DFT results

DFT (PBE) predicts that YZrB4 (space group Pmmm) has a mean atomic volume of 11 A^3/atom.
DFT (r2SCAN) predicts that MgAgSb (space group F-43m) has a formation energy from the elements of -0.3 eV/atom.
DFT (PBE) predicts that hexagonal VMo3N4 (space group #187) has a density of states within about 0.2 eV of the Fermi energy of 0.469 states/eV per atom.
DFT (PBEsol) gives Mo2RhPt (space group P4mm) (remark: without LO-TO splitting) a top zone-centre optical mode of 270 cm-1.
As measured, unstrained CdSe (P63mc) has a volume of 28.05 Å³/atom (diffraction). DFT (PBEsol) predicts that zinc-blende cadmium(II) selenide (+0.8% (001) biaxial strain) has a mean atomic volume of 28 A^3/atom.
rev-vdW-DF2 predicts that 2H-MoSSe (+2% (0001) biaxial strain) has a cell parameter a of 3.298 Å, a cell parameter along the c axis of 12.53 Å, a volumetric mass density of 5.821 g/cm^3, a ⟨dNN⟩ of 2.470 Å, a shortest Se–X distance (X in the first shell) of 2.548 Å and a first-shell Se bond distance (max.) of 2.548 Å.
Experiment gives AlAs (F-43m) at ambient pressure an electron mass of 0.35 m_e (density-of-states, approximate). DFT (r2SCAN) gives aluminium arsenide (at a pressure of 0.5 GPa) a me* of 0.31 m_0.
DFT (PBE) predicts that tetragonal NbCo2Al (space group #123) has a density of states within about 0.2 eV of the Fermi energy of 0.719 states/eV per atom and a mean magnitude of the group velocity on the Fermi surface of 3.860 10⁵ m/s.
DFT (PBEsol) predicts that hexagonal hafnium(III) nitride (space group #194) (remark: without LO-TO splitting) has a top zone-centre optical mode of 661 cm-1.
DFT-LDA gives trigonal BeHgS2 (space group #156) a mean atomic volume of 19 A^3/atom.
In experiments on Li (Im-3m), the volume is 21.05 Å³/atom (20 K, diffraction). DFT (PBEsol) predicts that Li (space group Im-3m) (started as bcc) has a mean atomic volume of 20 A^3/atom.
Measurements on unstrained CsAu (Pm-3m) find a volume of 38.71 Å³/atom (diffraction). rSCAN predicts that cubic caesium auride (space group #221) (-1% (001) biaxial strain) has a mean atomic volume of 39 A^3/atom.